Computed values

When Ba2LaRuO6 in C2/m is calculated with r2SCAN, the largest atomic moment is 1.61 μB, the magnetisation is 0.00 T and the lead of parallel spins over the best other order is -33 meV per magnetic atom. In the lab, it shows an ordered moment of 1.96 μB (for Ru, give or take 0.1, by neutron diffraction).
When Y5Ti3N8 in #166 is calculated with r2SCAN, the calculated band gap is 0.00 eV.
We ran r2SCAN on Cu2Sb-type MnAlGe in #129 and found that its density is 5.76 g/cm³, its energy above competing phases is 20 meV/atom, its cohesive energy is 3.76 eV/atom and its states at Fermi level is 0.31 per eV per atom. As measured, MnAlGe (P4/nmm) has a density of 5.65 g/cm³ (tetragonal).
We ran r2SCAN on MnFeAl4 in P4/mmm (no spin) and found that its calculated band gap is 0.00 eV.
We ran r2SCAN on rhombohedral BaCeO3 in R-3c and found that its net moment is 0.00 μB per atom.
When Ti3Al5 in #47 is calculated with r2SCAN, the shear modulus is 87 GPa and the Young's modulus is 210 GPa.
We ran r2SCAN on a (111)-oriented surface of Heusler Rh2MnSn and found that its surface energy is 1.80 J/m².
When 15R-ZnS is calculated with a photovoltaic cell's simulation (drift-diffusion, with HSE06's gap and AMSET on r²SCAN's bands), the cell efficiency under the laser at 450 nm is 0.00 %.